monoclinic ZrTiS2Se2 in Pm (+1.2% (100) biaxial strain) was studied in PBE+D3(BJ), where its lattice parameter a equals 5.747 angstrom, its b-axis length equals 3.598 angstrom, its unit cell dimension c equals 6.234 angstrom, its crystallographic density D_x equals 4.652 g/cc, its average nearest-neighbour interatomic distance equals 2.502 angstrom and its minimum first-shell distance around Se equals 2.575 angstrom. Within PBEsol, Mg7PbSe6Te2 in Amm2 is found to have a lattice parameter a of 4.332 angstrom, a b-axis length of 17.45 angstrom, a unit cell dimension c of 12.37 angstrom, a crystallographic density D_x of 3.928 g/cc, an average nearest-neighbour interatomic distance of 2.616 angstrom and a minimum first-shell distance around Se of 2.550 angstrom. orthorhombic ordered Mo0.25W0.75S2 in Imm2 (-0.8% (001) biaxial strain) was studied in PBE+D3(BJ), where its lattice parameter a equals 3.127 angstrom, its b-axis length equals 24.03 angstrom, its unit cell dimension c equals 5.472 angstrom, its crystallographic density D_x equals 7.299 g/cc, its average nearest-neighbour interatomic distance equals 2.400 angstrom and its minimum first-shell distance around Mo equals 2.396 angstrom. Within PBE, hexagonal Ni7Al2Ga2 in P-6m2 (-2% (0001) biaxial strain) is found to have a lattice parameter a of 3.929 angstrom, a unit cell dimension c of 9.956 angstrom, a crystallographic density D_x of 7.540 g/cc, an average nearest-neighbour interatomic distance of 2.363 angstrom, a minimum first-shell distance around Ni of 2.268 angstrom and a distance from nickel to the furthest atom in its first coordination sphere of 2.681 angstrom. Within rev-vdW-DF2, Sc2Ge2Te5 in P-3m1 is found to have a lattice parameter a of 4.169 angstrom, a unit cell dimension c of 17.06 angstrom, a crystallographic density D_x of 5.646 g/cc and an average nearest-neighbour interatomic distance of 2.916 angstrom. Experiment gives MgTi2O5 (Cmcm) a = 3.745, b = 9.749, c = 9.991 Å (powder XRD, on the paper's own axes). Experiment gives unstrained MgTi2O5 (Cmcm) a density of 3.66 g/cm³ (theoretical full density). Within PBE, karrooite (magnesium dititanate) (-1% (001) biaxial strain) is found to have a lattice parameter a of 3.716 angstrom, a b-axis length of 9.717 angstrom, a unit cell dimension c of 10.21 angstrom, a crystallographic density D_x of 3.605 g/cc, an average nearest-neighbour interatomic distance of 1.888 angstrom and a minimum first-shell distance around Mg of 2.012 angstrom. Within PBE+U, orthorhombic GdMnGe2 in Immm is found to have a lattice parameter a of 5.600 angstrom, a b-axis length of 8.288 angstrom and a unit cell dimension c of 19.35 angstrom. Within PBE, trigonal GaAl2Sb3 in P3m1 (under uniaxial strain of -1.2% in the [0001] direction) is found to have a lattice parameter a of 4.416 angstrom, a unit cell dimension c of 10.64 angstrom, a crystallographic density D_x of 4.519 g/cc, an average nearest-neighbour interatomic distance of 2.678 angstrom, a minimum first-shell distance around Ga of 2.673 angstrom and a distance from gallium to the furthest atom in its first coordination sphere of 2.694 angstrom.